Simulation summary

MgLa2Y in C2/m was studied in PBEsol (remark: doubtful: it relaxed to a cell whose proportions differ from the given one's by over 8%), where its bulk modulus equals 34 GPa.

A 2D form of MoTiZr2Se8 in C2/m, #12 (2-layer) was studied in r2SCAN+rVV10, where its electronic DOS in a window of about ±0.2 eV centered on the Fermi energy equals 0.496 states/eV per atom.

A (311) slab of L12 Pd3Fe (4.6 Å thick film) was studied in MEAM (force field), where its E_surf equals 2.00 J m-2.

PtAl3 in Pnma was studied in r2SCAN+rVV10, where its electronic DOS in a window of about ±0.4 eV centered on the Fermi energy equals 0.222 states/eV per atom.

Zn2CdO3 in Cc, #9 was studied in HISS, where its calculated energy gap equals 2.58 eV.

Within r2SCAN, Au substituting for Cu (4-fold site) in Ca2MgCu3As4 in P-4m2 (1 in 12) is found to have a substitutional energy of -0.17 eV.

A (100) slab of InRh2P in Pmmn, #59 (7.1 Å thick film) was studied in HISS (remark: doubtful), where its electron work function equals 4.80 eV.

Within HSE06, Zr3NO in R-3, #148 is found to have an electronic DOS in a window of about ±0.4 eV centered on the Fermi energy of 0.340 states/eV per atom.

A (100) slab of Al3Ag4 in Immm, #71 (6.1 Å thick film) was studied in HSE03, where its calculated energy gap equals 0.00 eV.

Within r2SCAN, AgSrTeF in P4/nmm, #129 is found to have an a-axis lattice constant of 4.333 Å and a cell parameter along the c axis of 9.688 Å. Experiment gives it a = 4.34 Å.

Within PBEsol, a neutral missing oxygen atom (4-fold site) in Pb2K2Ge2O7 in P-3, #147 (26-site supercell, all Δμ = 0 relative to the elemental phases) is found to have a ΔE_f of 3.29 eV.

Within mBEEF, the (10-10) surface of Ru3Co in P63/mmc (9.1 Å film) is found to have an electronic DOS in a window of about ±0.2 eV centered on the Fermi energy of 0.974 states/eV per atom, a spin polarization P close to the Fermi level of 20.65 % and a largest on-site spin moment of 1.631 μ_B.

The (001) surface of Ca4Ir in I41/amd (6.1 Å film) was studied in vdW-DF (remark: doubtful: it includes the strain energy of another functional's geometry), where its E_surf equals 0.70 J m-2.

Within r2SCAN, the (11-20) surface of Mg2Cd3S5 in R-3m (5.6 Å film) (remark: doubtful) is found to have an electron work function of 4.81 eV.

A neutral O interstitial in TiPt in P4/mmm (32-atom cell, Ti-rich) was studied in MACE-MPA-0 (machine-learned potential), where its ΔE_f equals -3.02 eV.

Within SOGGA, the (001) surface of NbNi4P2 in P42/mnm (8.8 Å film) is found to have an electron work function of 4.71 eV.

A (110) slab of Zn2CuRu in Fm-3m, #225 (8.3 Å thick film) was studied in r2SCAN, where its electron work function equals 4.64 eV.

A (10-10) slab of SnAuEr in P63mc, #186 (4.0 Å thick film) was studied in r2SCAN, where its spin polarization P close to the Fermi level equals -45.15 % and its largest on-site spin moment equals 2.713 μ_B.

Zn3PtBa in Cmc21, #36 was studied in r2SCAN+D3(BJ)-ATM, where its enthalpy of formation equals -0.44 eV per atom.

A neutral missing fluorine atom in Co2PbF6 in P-31m, #162 (27-atom host supercell) was studied in r2SCAN, where its total spin moment per cell equals 17 μ_B and its largest on-site spin moment equals 2.766 μ_B.

Within PBEsol, ZnK4AsP in R3m, #160 is found to have a calculated widest DOS gap near the Fermi level E_F of 0.885 eV and a calculated highest occupied to lowest unoccupied eigenvalue gap of 0.885 eV.

Within HSE06, Ni2Hf3Si2Ge2 in Cm, #8 is found to have a volume of 15.5 A^3/atom.

An aluminum substitutional on silicon (next to 2 Ge and 2 Si) in ordered Ge0.375Si0.625 in P-4m2, #115 (substitution level 1/20) was studied in r2SCAN, where its substitutional energy equals 0.61 eV.

A neutral Ti vacancy (site 6 of 7) in Ti7MoCN3 in Cm (36-atom cell, from the pure elements) was studied in LDA (remark: doubtful: it includes the strain energy of another functional's geometry), where its ΔE_f equals 4.85 eV.

Within vdW-DF-cx, a (110) slab of β-AlPt (8.6 Å thick film) is found to have an electron work function of 4.86 eV.

Within N12, a neutral N interstitial in Co2Sb3 in R-3c (30-atom cell) (remark: doubtful: the average over energy may be far from the value at the Fermi level itself, and can even change the other way) is found to have an electronic DOS in a window of about ±0.4 eV centered on the Fermi energy of 0.657 states/eV per atom.

Within PBEsol, a calcium substitutional on gadolinium in SnGd2S5 in Pbam, #55 (substitution level 1/8) (remark: doubtful) is found to have a total spin moment per cell of 48.56 μ_B and a largest on-site spin moment of 6.917 μ_B.

Within HSE06, a film, in (10-10) orientation, of BaO (~8 Å thick) is found to have a calculated lowest direct band-gap energy E_dir of 2.730 eV.

A neutral missing tin atom in Sn2Pt9Mn in P4/mmm, #123 (24-atom host supercell) was studied in r2SCAN, where its electronic DOS in a window of about ±0.4 eV centered on the Fermi energy equals 0.711 states/eV per atom, its spin polarization P close to the Fermi level equals 10.51 %, its total spin moment per cell equals 9.948 μ_B and its largest on-site spin moment equals 4.276 μ_B.

Within r2SCAN, neutral tin on the yttrium site in Sn2YMg in P4/mmm, #123 (32-site supercell, all Δμ = 0 relative to the elemental phases) is found to have a ΔE_f of 2.84 eV.

A (11-20) slab of HfN in P63/mmc, #194 (7.9 Å thick film) was studied in r2SCAN+SOC, where its electron work function equals 3.68 eV. Measurements on HfN (Fm-3m) find a work function of 3.7 eV.

Within HISS+SOC, a (110) film of KNa2Sb (about 8 Å thick, with Li for the outermost Na) is found to have a calculated energy gap of 0.92 eV.